{"formula": "cubic Cs2InCrBr6", "sg": "Fm-3m", "xc": "r2SCAN", "atomic volume [A^3/atom]": 34.8}
{"formula": "tetragonal ScGa2Al3", "sg": "P4/mmm", "xc": "r2SCAN", "atomic volume [A^3/atom]": 16.9}
{"formula": "hexagonal LuPO4", "sg": "P6222", "xc": "r2SCAN", "atomic volume [A^3/atom]": 13.6, "experiment": "LuPO4 (I41/amd): volume = 11.44 Å³/atom (298 K, diffraction)"}
{"formula": "cubic Cu3NbSe2S2", "sg": "F-43m", "xc": "r2SCAN+rVV10", "atomic volume [A^3/atom]": 21.1}
{"formula": "tetragonal LaCdSnSb", "sg": "P4/nmm", "xc": "r2SCAN", "atomic volume [A^3/atom]": 27.9}
{"formula": "LiRhO2", "sg": "Fd-3m", "xc": "r2SCAN", "atomic volume [A^3/atom]": 9.5}
{"formula": "hexagonal LiSr(CO3)F", "sg": "P-6", "xc": "r2SCAN+rVV10", "atomic volume [A^3/atom]": 11.6}
{"formula": "monoclinic MoO3·2H2O", "sg": "P21", "xc": "r2SCAN+rVV10", "atomic volume [A^3/atom]": 10.7}
{"formula": "anti-K2NiF4-type K4OBr2", "xc": "r2SCAN", "atomic volume [A^3/atom]": 31.4, "experiment": "volume = 31.25 Å³/atom (diffraction)"}
{"formula": "tetragonal NaCeBr5", "sg": "I-4", "xc": "r2SCAN+rVV10", "atomic volume [A^3/atom]": 34.5}
{"formula": "monoclinic AsTeBr", "sg": "C2/m", "xc": "r2SCAN+rVV10", "atomic volume [A^3/atom]": 28.6}
{"formula": "monoclinic Rb2BeTiO4", "sg": "Cm", "xc": "r2SCAN+rVV10", "atomic volume [A^3/atom]": 14.9}